Calculations on A-site-ordered perovskite Cu₃Cr₄YO₁₂ with r²SCAN+rVV10 (remark: doubtful) yield a density of states within about 0.4 eV of the Fermi level of 0.347 states/eV per atom, a spin polarisation near the Fermi level of 60.76 % and a largest spin moment on one atom of 1.967 μB.

With DFT (PBEsol), we obtain for PdFeTa₃ [Cmme, #67] a density of states within about 0.4 eV of the Fermi level of 0.850 states/eV per atom, a spin polarisation near the Fermi level of -9.28 % and a largest spin moment on one atom of 1.953 μB.

Calculations on zinc iron oxide (ZnFe₂O₄) [Imma, #74] with DFT (PBEsol) yield a density of states within about 0.4 eV of the Fermi level of 0.223 states/eV per atom, a spin polarisation near the Fermi level of 11.04 %, a shear modulus (Hill average) of 59.61 GPa, a Young's modulus (Hill average) of 160.7 GPa, a largest spin moment on one atom of 3.481 μB and a Poisson's ratio (Hill average) of 0.348. When ZnFe2O4 (Fd-3m) is measured, the shear modulus is 62.5 GPa (single crystal, Hill average of ultrasonic elastic constants of Watanabe et al.) and the ordered moment is 3 μB (single crystal, for Fe, 6 K, single-crystal neutron diffraction).

With r²SCAN+SOC, we obtain for Ni₂UGe₂ [I4/mmm, #139] a density of states within about 0.4 eV of the Fermi level of 0.962 states/eV per atom, a largest spin moment on one atom of 2.216 μB and a largest orbital moment on one atom, in size of 1.533 μB.

Calculations on AlY₆N₇ [I4/mmm, #139] (at the lattice parameters of Sc₆AlN₇) with mBEEF yield a density of states within about 0.4 eV of the Fermi level of 0.073 states/eV per atom.

With r2SCAN meta-GGA, we obtain for Ti₆CuCo₅ [Cmmm, #65] (biaxially strained by +2% in the (100) plane) a density of states within about 0.4 eV of the Fermi level of 0.700 states/eV per atom, a spin polarisation near the Fermi level of 43.29 % and a largest spin moment on one atom of 1.484 μB.

Calculations on Al₅Ag₆Ti [Cmmm, #65] (biaxially strained by +0.5% in the (001) plane) with SOGGA yield a density of states within about 0.4 eV of the Fermi level of 0.458 states/eV per atom.

With SOGGA, we obtain for V₅C₆ [Cmmm, #65] (at the lattice parameters of V₅B₆) a density of states within about 0.4 eV of the Fermi level of 0.558 states/eV per atom.

With TPSS, we obtain for Al₆N₃P₂As [Pmm2, #25] (pressure: 16 GPa) a density of states within about 0.4 eV of the Fermi level of 0.108 states/eV per atom.

Calculations on Ni₄Co₅WMo₂ [Pmm2, #25] (pressure: 4 GPa) with TM yield a density of states within about 0.4 eV of the Fermi level of 1.138 states/eV per atom.

With r2SCAN meta-GGA, we obtain for SnAl₅Pd₃Ru₃ [Cmm2, #35] (biaxially strained by -1% in the (001) plane) a density of states within about 0.4 eV of the Fermi level of 0.242 states/eV per atom, an energy relative to the unstrained cell of 3.049 meV/atom and a mean in-plane stress, positive in tension of -3.398 GPa.

Calculations on NpGe3 [P4/mmm] with DFT (PBEsol) yield a density of states within about 0.4 eV of the Fermi level of 1.367 states/eV per atom and a largest spin moment on one atom of 2.971 μB.

With r2SCAN meta-GGA, we obtain for Zr₃O [P3̄1c, #163] (at the lattice parameters of Ti₃O) a density of states within about 0.4 eV of the Fermi level of 0.413 states/eV per atom.

With DFT-LDA, we obtain for SnInAu₂ [Pm, #6] (Pm site ordering, fraction of unlike pairs = 100%) a density of states within about 0.4 eV of the Fermi level of 0.394 states/eV per atom.

With r²SCAN+SOC, we obtain for Tl₃Pu [Pm3̄m, #221] a density of states within about 0.4 eV of the Fermi level of 1.150 states/eV per atom, a largest spin moment on one atom of 5.360 μB and a largest orbital moment on one atom, in size of 2.027 μB.

Calculations on Ni9ZnSb2 [P4/mmm] with r2SCAN meta-GGA yield a density of states within about 0.4 eV of the Fermi level of 0.583 states/eV per atom, a spin polarisation near the Fermi level of -18.93 % and a largest spin moment on one atom of 0.526 μB.

With DFT-LDA, we obtain for Ti₃HfBe₈ [Fmmm, #69] (at the lattice parameters of Be₈HfZr₃) a density of states within about 0.4 eV of the Fermi level of 0.735 states/eV per atom.

With DFT (PBEsol), we obtain for Mn₃PdPt₂ [P3m1, #156] (spin polarisation off) a density of states within about 0.4 eV of the Fermi level of 1.441 states/eV per atom.

Calculations on Mg₄YLaCa₂Si₄ [C2/m, #12] with HSE06 hybrid DFT yield a density of states within about 0.4 eV of the Fermi level of 0.285 states/eV per atom.

With revTPSS, we obtain for WTaSi₄ [P4/nmm, #129] a density of states within about 0.4 eV of the Fermi level of 0.211 states/eV per atom.

Calculations on NiBaSi [P2₁3, #198] with r2SCAN meta-GGA yield a density of states within about 0.4 eV of the Fermi level of 0.366 states/eV per atom.

Calculations on HfMgLaAs₃ [P2₁/m, #11] with DFT (PBEsol) yield a density of states within about 0.4 eV of the Fermi level of 0.157 states/eV per atom.

Calculations on Au₉CoAg₂ [C2/m, #12] with HISS yield a density of states within about 0.4 eV of the Fermi level of 0.216 states/eV per atom, a spin polarisation near the Fermi level of -3.24 % and a largest spin moment on one atom of 2.042 μB.

With DFT-LDA, we obtain for InGeSb [Cm, #8] (at the lattice parameters of InSnSb) a density of states within about 0.4 eV of the Fermi level of 0.495 states/eV per atom.

With DFT (PBEsol), we obtain for SnZnCu₂S₃Se [Cc, #9] (biaxially strained by +1% in the (001) plane) a density of states within about 0.4 eV of the Fermi level of 0.310 states/eV per atom, an energy relative to the unstrained cell of 1.194 meV/atom and a mean in-plane stress, positive in tension of 1.037 GPa.

With HSE06 hybrid DFT, we obtain for In₃Ni₂Ag₄Au₃ [P3m1, #156] a density of states within about 0.4 eV of the Fermi level of 0.325 states/eV per atom.

With r2SCAN meta-GGA, we obtain for NbTi₂CrN₄ [Cm, #8] (uud spin arrangement) (remark: doubtful: the cells may differ in a second way, such as a distortion that only some of them made, so their differences needn't come from the stated change) a density of states within about 0.4 eV of the Fermi level of 0.367 states/eV per atom and an energy relative to the parallel start of 20.10 meV per Cr atom.

Calculations on W5Te8 [C2/m] with optB88-vdW yield a density of states within about 0.4 eV of the Fermi level of 0.583 states/eV per atom.

With WC, we obtain for Al₅Co₆Nb [Cmmm, #65] a density of states within about 0.4 eV of the Fermi level of 0.572 states/eV per atom, a spin polarisation near the Fermi level of 22.78 % and a largest spin moment on one atom of 0.412 μB.

Calculations on Al₃InNb₁₂ [Pmmm, #47] (+0.75% [010] uniaxial strain) with vdW-DF-C09 (remark: doubtful: the average over energy may be far from the value at the Fermi level itself, and can even change the other way) yield a density of states within about 0.4 eV of the Fermi level of 1.203 states/eV per atom.

With rVV10, we obtain for Zr4Ti4CdAg3 [I4mm] a density of states within about 0.4 eV of the Fermi level of 0.986 states/eV per atom.

Calculations on IrLaSbO₆ [P3̄1c, #163] with PBEsol+SOC (remark: doubtful: the average over energy may be far from the value at the Fermi level itself, and can even change the other way) yield a density of states within about 0.4 eV of the Fermi level of 0.387 states/eV per atom.